lithium chromate(V) (Li3CrO4) (Pmn2_1)
functional: r2SCAN
maximum local magnetic moment: 0.77 Bohr magnetons
saturation magnetic polarisation Js: 0.14 T
energy change from FM to the most stable non-FM ordering: 1 meV per magnetic atom

GdAu3 (Pmmn)
functional: r2SCAN
maximum local magnetic moment: 7.06 Bohr magnetons
saturation magnetic polarisation Js: 0.00 T
modulus of the electron spin polarization P(EF): 0.0 %
energy change from FM to the most stable non-FM ordering: -4 meV per magnetic atom

LaMgNi4 (F-43m)
functional: r2SCAN
remark: the magnetic order is undecided
maximum local magnetic moment: 0.24 Bohr magnetons
saturation magnetic polarisation Js: 0.09 T
modulus of the electron spin polarization P(EF): 59 %
energy change from FM to the most stable non-FM ordering: 4 meV per magnetic atom

YbReB4 (Cmmm)
functional: r2SCAN
maximum local magnetic moment: 0.24 Bohr magnetons
saturation magnetic polarisation Js: 0.04 T
modulus of the electron spin polarization P(EF): 65 %
energy change from FM to the most stable non-FM ordering: 3 meV per magnetic atom

CsRuO3 (P-6m2)
functional: r²SCAN+rVV10
maximum local magnetic moment: 1.02 Bohr magnetons
saturation magnetic polarisation Js: 0.00 T
energy change from FM to the most stable non-FM ordering: -142 meV per magnetic atom

Ga2CrReO8 (Cmmm)
functional: r2SCAN
remark: the magnetic order is undecided
maximum local magnetic moment: 2.31 Bohr magnetons
saturation magnetic polarisation Js: 0.00 T
energy change from FM to the most stable non-FM ordering: -2.1 meV per magnetic atom

MnZrS2 (P6_3/mmc)
functional: r2SCAN
maximum local magnetic moment: 4.16 Bohr magnetons
saturation magnetic polarisation Js: 0.00 T
modulus of the electron spin polarization P(EF): 0.0 %
energy change from FM to the most stable non-FM ordering: -88.3 meV per magnetic atom

MnCr2O7 (C2)
functional: r²SCAN+U
maximum local magnetic moment: 4.05 Bohr magnetons
saturation magnetic polarisation Js: 0.41 T
energy change from FM to the most stable non-FM ordering: 0.0 meV per magnetic atom

Cs4K2Ni2O7 (P-1)
functional: r²SCAN+rVV10
maximum local magnetic moment: 1.88 Bohr magnetons
saturation magnetic polarisation Js: 0.00 T
energy change from FM to the most stable non-FM ordering: -159 meV per magnetic atom

Mn3O5 (P-1)
functional: PBE+U
maximum local magnetic moment: 4.07 Bohr magnetons
saturation magnetic polarisation Js: 1.41 T
energy change from FM to the most stable non-FM ordering: 10 meV per magnetic atom

Mo2MnB3 (Cmcm)
functional: r2SCAN
maximum local magnetic moment: 2.66 Bohr magnetons
saturation magnetic polarisation Js: 0.49 T
modulus of the electron spin polarization P(EF): 14 %
energy change from FM to the most stable non-FM ordering: 6 meV per magnetic atom

Sr2MnOF5 (C2/m)
functional: r²SCAN+U
maximum local magnetic moment: 3.30 Bohr magnetons
saturation magnetic polarisation Js: 0.00 T
energy change from FM to the most stable non-FM ordering: -62 meV per magnetic atom

EuLuO2(OH)2 (P21/m)
functional: r²SCAN+rVV10
remark: the magnetic order is undecided
maximum local magnetic moment: 5.94 Bohr magnetons
saturation magnetic polarisation Js: 0.80 T
energy change from FM to the most stable non-FM ordering: 0.0 meV per magnetic atom

KCuVS3 (Cmcm)
functional: r2SCAN
maximum local magnetic moment: 1.42 Bohr magnetons
saturation magnetic polarisation Js: 0.11 T
modulus of the electron spin polarization P(EF): 75 %
energy change from FM to the most stable non-FM ordering: 2 meV per magnetic atom

TlCoF4 (P4/nmm)
functional: r²SCAN+U
maximum local magnetic moment: 3.08 Bohr magnetons
saturation magnetic polarisation Js: 0.00 T
energy change from FM to the most stable non-FM ordering: -136 meV per magnetic atom

Li4CuZnO4 (Pmm2)
functional: r2SCAN
maximum local magnetic moment: 0.64 Bohr magnetons
saturation magnetic polarisation Js: 0.00 T
energy change from FM to the most stable non-FM ordering: -3 meV per magnetic atom

CsTcP (P4/nmm)
functional: r2SCAN
remark: the magnetic order is undecided
maximum local magnetic moment: 0.42 Bohr magnetons
saturation magnetic polarisation Js: 0.00 T
modulus of the electron spin polarization P(EF): 0.0 %
energy change from FM to the most stable non-FM ordering: 0.0 meV per magnetic atom

Ni2MnTeO6 (R3)
functional: r2SCAN
maximum local magnetic moment: 4.08 Bohr magnetons
saturation magnetic polarisation Js: 0.54 T
energy change from FM to the most stable non-FM ordering: -24.9 meV per magnetic atom

NiPt2Zn (P4/mmm)
functional: r2SCAN
maximum local magnetic moment: 0.90 Bohr magnetons
saturation magnetic polarisation Js: 0.26 T
modulus of the electron spin polarization P(EF): 38 %
energy change from FM to the most stable non-FM ordering: 6 meV per magnetic atom

K2CrS2 (Immm)
functional: PBE
maximum local magnetic moment: 3.23 Bohr magnetons
saturation magnetic polarisation Js: 0.00 T
energy change from FM to the most stable non-FM ordering: -10.5 meV per magnetic atom

FePO4 (Cmcm)
functional: r²SCAN+U+rVV10
maximum local magnetic moment: 3.99 Bohr magnetons
saturation magnetic polarisation Js: 0.00 T
energy change from FM to the most stable non-FM ordering: -23 meV per magnetic atom
measured: FePO4 (Pnma): ordered moment 4.15 μB (for Fe, at 2 K, by neutron diffraction, on a powder)

La2Mn4Si3H2 (I4/mmm)
functional: r2SCAN
maximum local magnetic moment: 3.72 Bohr magnetons
saturation magnetic polarisation Js: 0.00 T
modulus of the electron spin polarization P(EF): 0.0 %
energy change from FM to the most stable non-FM ordering: -187 meV per magnetic atom

NiO (Fm-3m)
functional: r²SCANh
maximum local magnetic moment: 1.65 Bohr magnetons
saturation magnetic polarisation Js: 0.00 T
energy change from FM to the most stable non-FM ordering: -122 meV per magnetic atom
measured: ordered moment 2 μB (for Ni, bulk)

Fe2P2O7 (P-1)
functional: r²SCAN+U
maximum local magnetic moment: 3.42 Bohr magnetons
saturation magnetic polarisation Js: 0.00 T
energy change from FM to the most stable non-FM ordering: -3 meV per magnetic atom

CrWF6 (Fm-3m)
functional: r²SCAN+U
maximum local magnetic moment: 2.36 Bohr magnetons
saturation magnetic polarisation Js: 0.00 T
energy change from FM to the most stable non-FM ordering: -102 meV per magnetic atom

CoFe3Al2O8 (Imm2)
functional: r²SCAN+U
maximum local magnetic moment: 3.98 Bohr magnetons
saturation magnetic polarisation Js: 0.24 T
energy change from FM to the most stable non-FM ordering: -65 meV per magnetic atom

FeCo4Al3 (Im-3m)
functional: PBE
maximum local magnetic moment: 2.67 Bohr magnetons
saturation magnetic polarisation Js: 0.63 T
modulus of the electron spin polarization P(EF): 100 %
energy change from FM to the most stable non-FM ordering: 41 meV per magnetic atom

UTiB4 (P6/mmm)
functional: r2SCAN
remark: the magnetic order is undecided
maximum local magnetic moment: 0.94 Bohr magnetons
saturation magnetic polarisation Js: 0.22 T
modulus of the electron spin polarization P(EF): 27 %
energy change from FM to the most stable non-FM ordering: 3 meV per magnetic atom

CaFe2S4 (C2/c)
functional: r2SCAN
maximum local magnetic moment: 3.32 Bohr magnetons
saturation magnetic polarisation Js: 0.00 T
energy change from FM to the most stable non-FM ordering: -520 meV per magnetic atom

RbMn4AsSe3 (Cm)
functional: r²SCAN+rVV10
maximum local magnetic moment: 4.21 Bohr magnetons
saturation magnetic polarisation Js: 0.00 T
energy change from FM to the most stable non-FM ordering: -195 meV per magnetic atom

Li2CrH4 (Imma)
functional: r2SCAN
maximum local magnetic moment: 2.26 Bohr magnetons
saturation magnetic polarisation Js: 0.62 T
modulus of the electron spin polarization P(EF): 46 %
energy change from FM to the most stable non-FM ordering: 7 meV per magnetic atom

RbVF4 (P4/mbm)
functional: r2SCAN
remark: the magnetic order is undecided
maximum local magnetic moment: 1.51 Bohr magnetons
saturation magnetic polarisation Js: 0.25 T
energy change from FM to the most stable non-FM ordering: 0.0 meV per magnetic atom